First-principles data

formula  symmetry  system  method  remark  result  experimental value
t-ZrO₂  -  -  DFT-r2SCAN  -  thermal pressure coefficient along the a axis at 300 K 6.2 MPa/K; compressive thermal stress along b per unit temperature rise in a fixed cell at 300 K 6.2 MPa/K; thermal pressure coefficient along the c axis at 300 K 5.1 MPa/K  -
alpha-Hf2O(PO4)2  C2/m  at 300 K  DFT-r2SCAN  -  intragranular κ_lat along the a axis (grain size 100 nm) 2.8 W/m·K; lattice thermal conductivity along the b axis within a single 100 nm grain 6.5 W/m·K; lattice thermal conductivity κL of an individual 100 nm crystallite along the c axis 2.0 W/m·K  -
tetragonal Ru₂Si₃  -  -  HSE06 with spin–orbit coupling  -  intrinsic charge-carrier density (ni, 600 K) 1.2e+16 per cm³; intrinsic charge-carrier density (ni, 900 K) 4.1e+17 per cm³  -
ordered Cd₀.₅Zn₀.₅SiP₂  I-4  p-type transport  r2SCAN with spin–orbit coupling  -  maximum PF/τ at 300 K 22 ×10¹⁰ W/(m K² s); maximum PF/τ at 600 K 61 ×10¹⁰ W/(m K² s); maximum PF/τ at 900 K 88 ×10¹⁰ W/(m K² s)  -
SrAl₁₂O₁₉  P6₃mc  -  DFT-r2SCAN  -  powder SHG coefficient 0.08 pm/V; d_max for E(2ω) ∥ E(ω) 0.14 pm/V; Miller's delta 0.009 pm/V  -
La2GeRuO8  C2  -  DFT-r2SCAN  has imaginary modes; without LO-TO splitting  highest optical phonon frequency at Γ 791 cm^-1  -
(NH₄)₂CuCl₄·2H₂O  P4₂/mnm  -  r2SCAN+rVV10  has imaginary modes; without LO-TO splitting  highest optical phonon frequency at Γ 3381 cm^-1  -
chalcopyrite-type ZnSnP₂  -  at 300 K  DFT-r2SCAN  -  phonon thermal conductivity 38 W/m·K; isotopically pure lattice thermal conductivity 44 W/m·K; lattice thermal conductivity including grain-boundary scattering (100 nm grains) 11 W/m·K; phononic thermal diffusivity 23 mm²/s; isochoric heat capacity Cv 1.64 MJ/(m³ K); heat-capacity-weighted anharmonic linewidth-to-frequency ratio in percent 0.36  thermal conductivity 4.2 W/(m K) (polycrystal, 300 K, flash thermal diffusivity)
CoGaCrO₄  P4₁22  -  r2SCAN+U and HSE06  -  ν of the strongest IR band 447 cm^-1; IR intensity of the most intense mode 1357 km/mol; total IR intensity 4609 km/mol; max. polar LO freq. 699 cm^-1  -
LaVN₃  P1  -  DFT-r2SCAN  without LO-TO splitting  highest optical phonon frequency at Γ 952 cm^-1  -
NaMg₄V₃O₁₂  I-42d  -  DFT-r2SCAN  -  ν of the strongest IR band 789 cm^-1; IR intensity of the most intense mode 6006 km/mol; total IR intensity 14489 km/mol; max. polar LO freq. 937 cm^-1  -
Nb₇B₆C₃  Cmmm  -  DFT-r2SCAN  -  elastic compliance S11 at 0 K 2.02 1/TPa; elastic compliance S22 at 0 K 1.94 1/TPa; elastic compliance S33 at 0 K 2.32 1/TPa; elastic compliance S12 at 0 K -0.30 1/TPa; elastic compliance S13 at 0 K -0.59 1/TPa; elastic compliance S23 at 0 K -0.50 1/TPa  -
AlSiP  P3m1  p-type transport  r2SCAN with spin–orbit coupling  -  Seebeck coefficient (1e+18 cm⁻³ doping, 900 K) 669 uV/K; Seebeck coefficient (1e+19 cm⁻³ doping, 900 K) 478 uV/K; Seebeck coefficient (1e+20 cm⁻³ doping, 900 K) 283 uV/K; Seebeck coefficient (1e+21 cm⁻³ doping, 900 K) 116 uV/K  -
L10 VPt  -  at 300 K  DFT-r2SCAN  -  cubic anharmonicity of the forces at classical thermal amplitudes as a percentage of the harmonic term 14; 100 × τ_4ph⁻¹/τ_total⁻¹ for heat-carrying modes 7; percentage contribution of tunneling to thermal conductivity 0.00  -
SrRuIrO₆  P312  -  DFT-r2SCAN  -  magnetic moment per atom 0.0 μB/atom  -
Y₂Sn₅  Pmmn  -  DFT-r2SCAN  -  avg. on-site spring constant k of Y 97 N/m; avg. on-site spring constant k of Sn 82 N/m  -
CuHgInTe₃  Cm  p-type transport  r2SCAN with spin–orbit coupling  The undoped crystal's own electrons and holes change the coefficient by 10 μV/K or more up to 10¹⁹ per cm³ at 300 K, up to 10¹⁹ at 600 K and up to 10²⁰ at 900 K, and the second set's often at heavier doping and lower temperature too. Those values, of which some even have their sign reversed, hang on the gap, and on giving electrons and holes the same relaxation time. r2SCAN usually makes a gap too narrow. HSE06 gives these bands a gap of 0.34 eV  maximum power factor divided by relaxation time at 300 K with a Seebeck coefficient magnitude of at least 100 μV/K 4.3 ×10¹⁰ W/(m K² s); maximum power factor divided by relaxation time at 600 K with a Seebeck coefficient magnitude of at least 100 μV/K 16 ×10¹⁰ W/(m K² s)  -
Er2Cu(SO4)2(TeO3)2  P-1  at 300 K  DFT-r2SCAN  -  phonon thermal conductivity 2.3 W/m·K; isotopically pure lattice thermal conductivity 2.3 W/m·K; lattice thermal conductivity including grain-boundary scattering (100 nm grains) 1.8 W/m·K; phononic thermal diffusivity 1.0 mm²/s; isochoric heat capacity Cv 2.24 MJ/(m³ K); heat-capacity-weighted anharmonic linewidth-to-frequency ratio in percent 2.5  -
ZrMo₂O₈  C2/c  -  DFT-r2SCAN  -  Zr RMS displacement per axis at 0 K 0.033 angstrom; Mo RMS displacement per axis at 0 K 0.035 angstrom; O RMS displacement per axis at 0 K 0.061 angstrom  -
Ti₄VRh₃  I4/mmm  -  DFT-r2SCAN  -  resistivity at 300 K with current parallel to a 25 μΩ cm; c-axis resistivity at 300 K 50 μΩ cm  -
PtO  P4₂/mmc  p-type transport  r2SCAN with spin–orbit coupling  The undoped crystal's own electrons and holes change the coefficient by 10 μV/K or more up to 10²⁰ per cm³ at 300 K, up to 10²¹ at 600 K and up to 10²¹ at 900 K, and the second set's often at heavier doping and lower temperature too. Those values hang on the overlap, and on giving electrons and holes the same relaxation time. r2SCAN can close a real gap  maximum PF/τ at 300 K 19 ×10¹⁰ W/(m K² s); maximum PF/τ at 600 K 54 ×10¹⁰ W/(m K² s); maximum PF/τ at 900 K 74 ×10¹⁰ W/(m K² s)  -
CuMgMn3O8  Cm  -  DFT-HSE06  -  electronic part of the relative permittivity (εel) 5.16; n 2.27; refractive index anisotropy (Δn) 0.377; R (below Eg) 0.151; electronic polarizability αe 19.4 Å³ per formula unit  -
ordered Sc₀.₁₂₅Ga₀.₈₇₅N  Cm  p-type transport  r2SCAN with spin–orbit coupling  -  Seebeck coefficient (1e+18 cm⁻³ doping, 600 K) 760 uV/K; Seebeck coefficient (1e+19 cm⁻³ doping, 600 K) 562 uV/K; Seebeck coefficient (1e+20 cm⁻³ doping, 600 K) 366 uV/K; Seebeck coefficient (1e+21 cm⁻³ doping, 600 K) 182 uV/K  -
Ag2AuF8  C2/m  -  DFT-r2SCAN  -  mean atomic volume 15 Å^3/atom  -
Sr2Cu(PO4)2  C2/m  at 600 K  DFT-r2SCAN  -  lattice thermal conductivity along the a axis 1.7 W/m·K; phonon thermal conductivity along b 2.0 W/m·K; κL,c 1.4 W/m·K  -
Hf₂RuPdSb₂  I-42d  -  r2SCAN with spin–orbit coupling  The undoped crystal's own electrons and holes change the coefficient by 10 μV/K or more up to 10¹⁸ per cm³ at 900 K, and the second set's often at heavier doping and lower temperature too. Those values hang on the gap, and on giving electrons and holes the same relaxation time. HSE06 gives these bands a gap of 1.12 eV  Seebeck coefficient Sa of the undoped material at 600 K 70 uV/K; Seebeck coefficient Sa of the undoped material at 900 K 32 uV/K; undoped c-axis Seebeck coefficient at 600 K 372 uV/K; undoped c-axis Seebeck coefficient at 900 K 253 uV/K  -
CrTeSe₄  C2/m  at 300 K  r2SCAN+rVV10  -  50% thermal conductivity accumulation frequency 49 cm^-1; 90% thermal conductivity accumulation frequency 99 cm^-1  -
Ca₅ZnO₆  C2/m  -  DFT-r2SCAN  -  total (electronic + ionic) dielectric constant 45  -
HgBeTe₂  P-4m2  -  r2SCAN and r2SCAN+rVV10  -  total (electronic + ionic) dielectric constant 15  -
Ni(O₂)F  C222₁  -  r2SCAN+U  -  phonon free energy Fph(50 K) 69 meV per atom; phonon free energy Fph(100 K) 67 meV per atom; phonon free energy Fph(200 K) 58 meV per atom; phonon free energy Fph(298 K) 42 meV per atom; phonon free energy Fph(600 K) -45 meV per atom; phonon free energy Fph(1000 K) -215 meV per atom  -
ordered Rb₀.₅K₀.₅NaS  P4mm  at 300 K  r2SCAN+rVV10  -  intragranular κ_lat along the a axis (grain size 100 nm) 1.6 W/m·K; lattice thermal conductivity along the b axis within a single 100 nm grain 1.6 W/m·K; lattice thermal conductivity κL of an individual 100 nm crystallite along the c axis 0.98 W/m·K  -
SrLaAl₃O₇  Cmm2  at 600 K  DFT-r2SCAN  -  median free path ℓ of the phonons that carry heat 13 nm; median heat-carrier speed 3.0 km/s; median phonon lifetime (heat-carrying modes) 3.4 ps  -